{"formula": "trigonal intermetallic Co3Pd5Ni2", "sg": "No. 156", "case": "5 GPa", "xc": "DFT-PBE", "V/N [Å³/atom]": 13}
{"formula": "Be", "sg": "P63/mmc", "xc": "optB86b-vdW", "V/N [Å³/atom]": 8, "observed": "volume = 8.11 Å³/atom (diffraction)"}
{"formula": "rhombohedral In5Al2P2As5", "sg": "No. 160", "case": "under uniaxial strain of +2% in the [0001] direction", "xc": "DFT-PBEsol", "V/N [Å³/atom]": 26}
{"formula": "cubic Hg4TeSe3", "sg": "No. 215", "xc": "DFT-PBEsol", "V/N [Å³/atom]": 30}
{"formula": "Cs2PtAuH6", "sg": "Fm-3m", "xc": "DFT-PBE", "V/N [Å³/atom]": 17}
{"formula": "3R-indium(II) selenide", "xc": "DFT (LDA)", "V/N [Å³/atom]": 28}
{"formula": "orthorhombic HfZrTi2S8 (hafnium zirconium titanium sulfide)", "sg": "No. 25", "xc": "DFT-PBEsol", "V/N [Å³/atom]": 18}
{"formula": "hexagonal intermetallic CeIr5", "sg": "No. 191", "xc": "DFT-r2SCAN", "V/N [Å³/atom]": 17, "observed": "volume = 17.43 Å³/atom (diffraction)"}
{"formula": "trigonal lanthanum yttriate (LaYO3)", "sg": "No. 156", "case": "biaxial ε_∥ = +2.25%, (10-10) plane", "xc": "MACE-MPA-0 (machine-learned potential)", "V/N [Å³/atom]": 16}
{"formula": "rhombohedral InGaS3 (indium gallium sulfide)", "sg": "No. 148", "case": "under uniaxial strain of -1.5% in the [0001] direction", "xc": "DFT-PBE", "V/N [Å³/atom]": 21}
{"formula": "wurtzite ZnS", "sg": "P63mc", "xc": "DFT-PBE", "V/N [Å³/atom]": 20, "observed": "volume = 19.81 Å³/atom (diffraction)"}
{"formula": "trigonal TiSnS3Se", "sg": "No. 156", "case": "biaxial ε_∥ = +0.8%, (0001) plane", "xc": "MACE-MPA-0+D3(BJ) (machine-learned potential)", "V/N [Å³/atom]": 22}
{"formula": "tetragonal Hf3SnO8 (hafnium tin oxide)", "sg": "No. 115", "xc": "DFT-r2SCAN", "V/N [Å³/atom]": 11}
{"formula": "rhombohedral CdSiN2", "sg": "No. 160", "xc": "DFT-r2SCAN", "V/N [Å³/atom]": 12}
{"formula": "cubic perovskite yttrium monoaluminate", "xc": "DFT-r2SCAN", "V/N [Å³/atom]": 10, "observed": "YAlO3 (P63/mmc): volume = 12.34 Å³/atom (diffraction)"}
{"formula": "hexagonal tungsten monophosphide (WP)", "sg": "No. 187", "case": "2.5 GPa", "xc": "DFT-PBEsol", "V/N [Å³/atom]": 14, "observed": "WP (Pnma) at ambient pressure: volume = 14.39 Å³/atom (diffraction)"}
{"formula": "orthorhombic Pt2GeSi", "sg": "No. 31", "case": "biaxial ε_∥ = -0.75%, (010) plane", "xc": "DFT-PBE", "V/N [Å³/atom]": 16}
{"formula": "InGaN2", "sg": "P3m1", "xc": "MACE-MPA-0+D3(BJ) (machine-learned potential)", "V/N [Å³/atom]": 13}
{"formula": "monoclinic intermetallic Ni2PtPd", "sg": "No. 12", "case": "biaxial ε_∥ = -3%, (001) plane", "xc": "SevenNet-0 (machine-learned potential)", "V/N [Å³/atom]": 13}
{"formula": "tetragonal Ca2TaSnO6 (calcium tantalum tin oxide)", "sg": "No. 123", "xc": "MACE-MPA-0 (machine-learned potential)", "V/N [Å³/atom]": 13}
{"formula": "tetragonal LaMgSi (lanthanum magnesium silicide)", "sg": "No. 109", "xc": "DFT-PBE", "V/N [Å³/atom]": 26}
{"formula": "trigonal InAl2BP4", "sg": "No. 156", "case": "under uniaxial strain of +0.75% in the [0001] direction", "xc": "DFT-r2SCAN", "V/N [Å³/atom]": 20}
{"formula": "tetragonal intermetallic Ga2Ni2Sn", "sg": "No. 127", "xc": "DFT-PBE", "V/N [Å³/atom]": 15}
{"formula": "BaSr2Ti3O9", "sg": "Cmmm", "xc": "rigid-ion Morse (force field)", "V/N [Å³/atom]": 12}